First-principles data

Formula  Space group  Theory  Result  experiment
orthorhombic Bi<sub>6</sub>Cu<sub>3</sub>S<sub>10</sub>I  Pnma  GGA-PBEsol  a-axis length 17.253 Å; b 3.960 Å; length of lattice vector c 27.078 Å  a = 17.476, b = 4.008, c = 27.391 Å (296 K, diffraction, on the paper's own axes)
rock-salt SrSe  Fm-3m  HSE  a-axis length 6.276 Å  a = 6.237 Å
zinc-blende CdSe  F-43m  BLYP  a-axis length 6.318 Å  a = 6.05 Å (β (cubic))
BaSO4  Pnma  HSE  a-axis length 8.909 Å; b 5.506 Å; length of lattice vector c 7.196 Å  a = 8.879, b = 5.454, c = 7.154 Å (diffraction, on the paper's own axes)
rock-salt TaC  -  HSE06+D3  a-axis length 4.408 Å  a = 4.456 Å
alpha-NbO<sub>2</sub>  I4<sub>1</sub>/a  r2SCAN0  a-axis length 13.686 Å; length of lattice vector c 5.917 Å  a = 13.7, c = 5.99 Å (powder neutron diffraction)
tetragonal PtHg<sub>2</sub>  P4/mmm  HSE  a-axis length 4.759 Å; length of lattice vector c 2.956 Å  a = 4.687, c = 2.913 Å (diffraction)
rock-salt NbC  Fm-3m  RPBE  a-axis length 4.504 Å  a = 4.471 Å (cubic)